Experiment gives unstrained NpSn3 (AuCu3 type, Pm-3m) an ordered moment of 0.3 μB (for Np, Mössbauer resonance). r2SCAN gives NpSn$_{3}$ (space group Pm-3m, cubic) (+4.5% equibiaxial strain in (001), other strain components zero) a density of states within about 0.4 eV of the Fermi energy of 0.748 states/eV per atom, a largest single-site spin moment (m$_{max}$) of 4.035 Bohr magnetons, a strain energy E$_{s}$ of 38.08 meV per atom and an average in-plane normal stress (+ tensile, − compressive) of 4.634 GPa. PBEsol predicts that CaCo$_{2}$As$_{2}$ (space group I4/mmm, tetragonal) has an atomic volume of 15.8 Å^3/atom. LDA gives MgHgMn$_{2}$Te$_{4}$ (space group R3m, rhombohedral) (remark: not the ground state) a total magnetic moment per atom of 1.25 μ_B/atom. HSE06 gives Mg$_{3}$NbAu$_{4}$ (space group P4/mmm, tetragonal) (-1% equibiaxial strain in (001)) a strain energy E$_{s}$ of 1.275 meV per atom and an average in-plane normal stress (+ tensile, − compressive) of -1.128 GPa. PET-MAD-S 1.6 (machine-learned potential) gives LaZrAgN (space group Cmcm, orthorhombic) (-1% equibiaxial strain in (100)) an atomic volume of 19.6 Å^3/atom. EAM (force field) gives Zr$_{6}$Mo (space group R-3, rhombohedral) a C11 of 194.8 GPa, a C12 of 98.15 GPa, a C13 of 67.42 GPa, a C33 of 238.4 GPa and a C44 of 24.59 GPa. HSE06 gives GeBiSbSe$_{4}$ (space group Pm, monoclinic) (Pm configuration, 56% heteroatomic pairs) a calculated band gap E$_{g}$ of 0.40 eV. LAK gives Mo$_{2}$Al$_{3}$ (space group I4/mmm, tetragonal) (at 6 GPa) a density of states within about 0.2 eV of the Fermi energy of 0.438 states/eV per atom. OFR2 predicts that ordered In$_{0.5}$Ga$_{0.5}$N (space group P-3m1, trigonal) (same cell size and shape as InAlN$_{2}$) has a hole eff. mass (directional harmonic avg.) of 0.610 m_0. When RuS2 (Pa-3) is measured, the volume is 14.72 Å³/atom (diffraction). OFR2 predicts that RuS$_{2}$ (space group P4$_{2}$/mnm, tetragonal) has an atomic volume of 17.2 Å^3/atom. HSE06 predicts that Ru3Co4Sn2 (space group P-3m1) (remark: not the ground state; doubtful: this method may have relaxed the cell to another structure than the given one) has a density of states within about 0.2 eV of the Fermi energy of 0.353 states/eV per atom, a spin polarisation in the vicinity of the Fermi level of -22.49 % and a largest single-site spin moment (m$_{max}$) of 2.260 Bohr magnetons. PBEsol predicts that Fe$_{3}$CuSi$_{4}$ (space group R3, rhombohedral) has a formation energy per atom of -0.48 eV atom⁻¹. LDA predicts that CaCu$_{3}$O$_{4}$ (space group Pm-3n, cubic) has a density of states within about 0.4 eV of the Fermi energy of 0.388 states/eV per atom. rMS-RPBEl predicts that Ti$_{3}$SSe$_{2}$Te$_{3}$ (space group P3m1, trigonal) has a density of states within about 0.2 eV of the Fermi energy of 0.381 states/eV per atom. r2SCAN gives TaRh2 (space group Cmmm) (+1.5% biaxial strain in the (100) plane) a density of states within about 0.2 eV of the Fermi energy of 0.484 states/eV per atom and an average in-plane normal stress (+ tensile, − compressive) of 5.145 GPa. RPA@r2SCAN predicts that CsRhS2 (space group R-3m) (remark: doubtful: it includes the strain energy of another functional's geometry) has a formation energy per atom of -0.92 eV atom⁻¹. PBEsol gives Sr$_{4}$As$_{2}$ClBr (space group P-1, triclinic) a hole eff. mass (directional harmonic avg.) of 0.266 m_0 and an E − E(P2/m order, 46% unlike pairs) of 28.18 meV per atom. r2SCAN predicts that Cu2HgPbSe2Te2 (space group C2) has an average of the 4 shortest interatomic distances from the Pb site of 2.834 Å. r2SCAN predicts that Al$_{2}$Te$_{3}$ (space group C2/c, monoclinic) has a density of states within about 0.2 eV of the Fermi energy of 0.224 states/eV per atom. LDA gives GaSiO3 (space group P-31m) (remark: doubtful: it includes the strain energy of another functional's geometry) a formation energy per atom of -2.57 eV atom⁻¹. r2SCAN gives SnGeTe2 (space group R-3m) an a-axis length of 4.357 Å, a c-axis length of 42.89 Å, a density of 6.310 g/cm³ and an avg. NN distance r$_{NN}$ of 3.070 Å. HSE06 predicts that Co$_{2}$IrNi (space group P4/mmm, tetragonal) has a total magnetic moment per atom of 1.47 μ_B/atom. revTPSS predicts that CdHg4Se5 (space group I-4) has an atomic volume of 29.8 Å^3/atom. PBEsol gives MoIr$_{7}$ (space group P-6m2, hexagonal) a formation energy per atom of -0.12 eV atom⁻¹. PBEsol gives CaMgO$_{2}$ (space group Pmmn, orthorhombic) a formation energy per atom of -2.82 eV atom⁻¹. WC predicts that Ru3CuGa4 (space group R-3m) (at 12 GPa) has a density of states within about 0.2 eV of the Fermi energy of 0.252 states/eV per atom. PBEsol predicts that CaCrO$_{2}$ (space group P4/mmm, tetragonal) (same cell size and shape as CaCuO$_{2}$) has a total magnetic moment per atom of 0.66 μ_B/atom. r2SCAN+rVV10 gives Ca$_{2}$NiO$_{3}$F (space group P4/nmm, tetragonal) (same cell size and shape as Sr$_{2}$NiO$_{3}$F) a density of states within about 0.4 eV of the Fermi energy of 0.236 states/eV per atom, a spin polarisation in the vicinity of the Fermi level of 35.90 % and a largest single-site spin moment (m$_{max}$) of 0.877 Bohr magnetons. LDA gives Hf$_{8}$NiCo$_{3}$ (space group P4/mmm, tetragonal) (remark: doubtful: it includes the strain energy of another functional's geometry) a formation energy per atom of -0.23 eV atom⁻¹. r2SCAN+D3(BJ) predicts that TiOCl (space group Pmmn, orthorhombic) (uniaxially strained by -2.25% along [010]) (remark: doubtful: the average over energy may be far from the value at the Fermi level itself, and can even change the other way) has a density of states within about 0.2 eV of the Fermi energy of 0.510 states/eV per atom. MACE-MPA-0 (machine-learned potential) gives Cs$_{3}$K$_{2}$AgSb$_{2}$ (space group R-3m, rhombohedral) (-2.4% equibiaxial strain in (10-10)) an atomic volume of 41.0 Å^3/atom. r2SCAN+D3(BJ) gives Cl (space group I-43m, cubic) a hole eff. mass (directional harmonic avg.) of 2.187 m_0.